{"formula": "monoclinic CrP2N5", "sg": "P2_1/c", "xc": "r2SCAN+rVV10", "ΔHf [eV per atom]": -0.54}
{"formula": "Ag3CuTeSe", "sg": "I213", "xc": "HSE06+D3", "magnetic moment [μ_B/atom]": 0.00}
{"formula": "monoclinic ZnSnS", "sg": "P2_1", "xc": "r2SCAN+rVV10", "calculated Eg^dir [eV]": 0.31}
{"formula": "monoclinic HfP2Se6", "sg": "C2", "xc": "r2SCAN+rVV10", "calculated energy band gap [eV]": 1.89}
{"formula": "orthorhombic TiB2C2", "sg": "Pnnm", "xc": "r2SCAN", "ΔHf [eV per atom]": 0.16}
{"formula": "orthorhombic TiNbAsSe", "sg": "Pmc2_1", "xc": "PBEsol", "magnetic moment [μ_B/atom]": 0.00}
{"formula": "hexagonal Pr2Co12P7", "sg": "P-6", "xc": "r2SCAN", "shear modulus μ [GPa]": 103, "modulus of elasticity [GPa]": 261}
{"formula": "SrFeO2", "sg": "Cmcm", "xc": "r2SCAN", "maximum local magnetic moment [μB]": 3.29, "Js [T]": 0.00, "FM stabilisation energy against the most favourable competing order [meV per magnetic atom]": -111, "expt.": "SrFeO2 (P4/mmm): ordered moment = 3.6 μB (for Fe, at 10 K, by neutron diffraction, on a powder)"}
{"formula": "tetragonal Ba3RuO5", "sg": "P4/mmm", "xc": "r2SCAN", "mass per unit volume [g/cm3]": 7.02, "energy above the lowest-energy combination of other phases [meV/atom]": 281, "crystal binding energy relative to isolated atoms [eV per atom]": 5.08}
{"formula": "rhombohedral MnRu3Si4", "sg": "R3", "xc": "PBEsol", "remark": "the magnetic order is undecided", "magnetic moment [μ_B/atom]": 0.09}
{"formula": "cubic NaGaSn", "sg": "F-43m", "xc": "r2SCAN+rVV10", "bulk elastic modulus [GPa]": 38}
{"formula": "orthorhombic NbFeSi", "sg": "Pnma", "xc": "PBEsol", "ΔHf [eV per atom]": -0.69}
{"formula": "Ga2Sn2O3", "sg": "P-3", "xc": "r2SCAN+rVV10", "mass per unit volume [g/cm3]": 5.61, "energy above the lowest-energy combination of other phases [meV/atom]": 96, "crystal binding energy relative to isolated atoms [eV per atom]": 4.52, "DOS at the Fermi level [per eV per atom]": 0.05}
{"formula": "Ti6C2N", "sg": "P42/mnm", "xc": "r2SCAN", "volume [Å³/atom]": 12.8}
{"formula": "orthorhombic YAu3P2", "sg": "Ibam", "xc": "r2SCAN+rVV10", "magnetic moment [μ_B/atom]": 0.00}
{"formula": "monoclinic YRuClO6", "sg": "P2_1/c", "xc": "r2SCAN+rVV10", "volume [Å³/atom]": 14.5}